DFT results

- Zn3CdF8 (Pm-3m): HSE06@PBE calculated Eg^dir 5.223 eV
- Pb3Zr2TiO9 (Pm), -2% biaxial strain in the (001) plane: GGA-PBEsol calculated Eg^dir 2.758 eV
- t-hafnia: GW (G₀W₀@LDA) calculated Eg^dir 6.524 eV; vs measured: HfO2 (monoclinic, P21/c): smallest direct gap = 5.61 eV (powder, 300 K, diffuse reflectance)
- Hf3TiSe8, sheet, +1% uniaxial strain in its plane, at right angles to a shortest lattice vector, other dimensions held: HSE06 hybrid DFT calculated Eg^dir 0.979 eV
- SnSi2O6 (C222), +1.5% biaxial strain in the (100) plane: HSE06@PBE calculated Eg^dir 4.849 eV
- CsBiF4 (R-3m), +1.5% shear strain between [0001] and [1-100]: GGA-PBEsol calculated Eg^dir 4.528 eV
- Bi5AsSe3Te3 (P3m1): RPBE+D3 (remark: doubtful: the k-points may have missed a band edge, or a crossing of bands) calculated Eg^dir 0.244 eV
- Hg3Bi2S2Cl8 (C2/m): PBE0@PBE calculated Eg^dir 4.837 eV; vs measured: band gap = 3.26 eV (optical measurement)
- Cs2SnGeBr6 (P4/m), +2.4% biaxial strain in the (100) plane: GGA-PBEsol calculated Eg^dir 0.294 eV; vs measured: unstrained Cs2SnGeBr6 (alloy, Pm-3m): band gap = 1.9 eV (diffuse reflectance)
- aluminum selenide (P61): GGA-PBE calculated Eg^dir 2.375 eV; vs measured: Al2Se3 (wurtzite, P63mc): band gap = 3.1 eV (298 K)
- ScZnAlO4 (R3m), -2% biaxial strain in the (0001) plane: GGA-PBEsol calculated Eg^dir 3.180 eV
- AlB3N4 (Imm2), at 8 GPa: PBE+D3(BJ) calculated Eg^dir 2.284 eV